[BEEF-vdW] tetragonal rutile SnO₂, -0.8% uniaxial strain along [110]: cell volume per atom = 13 A^3/atom [measured: unstrained SnO2 (P42/mnm): volume = 11.92 Å³/atom (diffraction)]
[DFT (LDA)] Rb₄RhO₄ (space group C2/m): cell volume per atom = 19 A^3/atom
[WC] RbLi₂InBr₅Cl (space group P1), at 2 GPa: cell volume per atom = 28 A^3/atom
[DFT-PBEsol] ordered Ta₁.₅Nb₀.₅Ni (space group Amm2): cell volume per atom = 15 A^3/atom
[DFT-PBEsol] MgCdSTe (space group R3m), +1% biaxial strain in the (0001) plane: cell volume per atom = 29 A^3/atom
[SOGGA] Ga₂AsBi (space group I4̄2d): cell volume per atom = 26 A^3/atom
[N12] ordered InAs₀.₇₅Sb₀.₂₅ (space group R3m): cell volume per atom = 30 A^3/atom
[DFT-PBEsol] Sr₄Sb₂O (space group I4mm): cell volume per atom = 30 A^3/atom
[DFT-r2SCAN] Al4SnSiSe2 (space group I-4): cell volume per atom = 25 A^3/atom
[DFT-PBEsol] Cs₂TeS₂ (space group Cmc2₁): cell volume per atom = 34 A^3/atom
[WC] Hf₃TaC₄ (space group P4/mmm): cell volume per atom = 12 A^3/atom
[DFT-PBEsol] Mg3ZnSeTe3 (space group Cm), -0.75% biaxial strain in the (100) plane: cell volume per atom = 30 A^3/atom